Simulation summary

* InPS (space group P21/m): r²SCAN (remark: without LO-TO splitting) top optical phonon 391 cm-1
* AuPdRhZr (space group Pmmm): SOGGA (remark: without LO-TO splitting) top optical phonon 204 cm-1
* In6AlAs6Sb (space group R3m), at 1 GPa: r²SCAN (remark: without LO-TO splitting) top optical phonon 361 cm-1
* MoVGe$_4$ (space group C2/m): r²SCAN (remark: without LO-TO splitting) top optical phonon 278 cm-1
* CrTiAg$_2$S$_4$ (space group P2/m): MACE-MPA-0 (machine-learned potential) (remark: without LO-TO splitting) top optical phonon 336 cm-1
* ScErO$_2$ (space group R$\bar{3}$m): SevenNet-l3i5 (machine-learned potential) (remark: without LO-TO splitting) top optical phonon 553 cm-1
* AuV$_4$C$_2$S (space group P$\bar{6}$m2): MACE-MPA-0 (machine-learned potential) (remark: without LO-TO splitting) top optical phonon 545 cm-1
* TaP (space group I4$_1$md), (001) plane strained biaxially by +0.8%: LDA (remark: without LO-TO splitting) top optical phonon 411 cm-1; vs experimental value: unstrained TaP (non-centrosymmetric body-centred tetragonal (NbAs type), I41md): highest zone-centre phonon 410.9 cm⁻¹ (single crystal, 300 K, polarized micro-Raman)
* Fe3Ge (space group Fm-3m), +2.4% uniaxial strain along [111]: PBEsol (remark: without LO-TO splitting) top optical phonon 271 cm-1
* Cd$_2$RbBO$_3$BrCl (space group R3): HSE06 (remark: without LO-TO splitting) top optical phonon 1257 cm-1
* Mg2AgGaTe4 (space group I-42m), +4.5% uniaxial strain along [001]: AM05 (remark: without LO-TO splitting) top optical phonon 271 cm-1
* BeMgGeSiAs$_4$ (space group I$\bar{4}$): HSE03 (remark: without LO-TO splitting) top optical phonon 481 cm-1
* ordered Ga$_{0.5}$Al$_{0.5}$P$_{0.25}$As$_{0.75}$ (space group Pmm2): r²SCAN (remark: without LO-TO splitting) top optical phonon 424 cm-1
* Nb$_2$B (space group R3m), in the Zr$_2$B lattice: PBEsol (remark: without LO-TO splitting) top optical phonon 656 cm-1
* Sr2Ir2AlSi (space group P4mm), -1.5% biaxial strain in the (001) plane: r²SCAN (remark: without LO-TO splitting) top optical phonon 374 cm-1
* ordered Cs$_{0.5}$Rb$_{0.5}$GeF$_3$ (space group Pm): r²SCAN (remark: without LO-TO splitting) top optical phonon 565 cm-1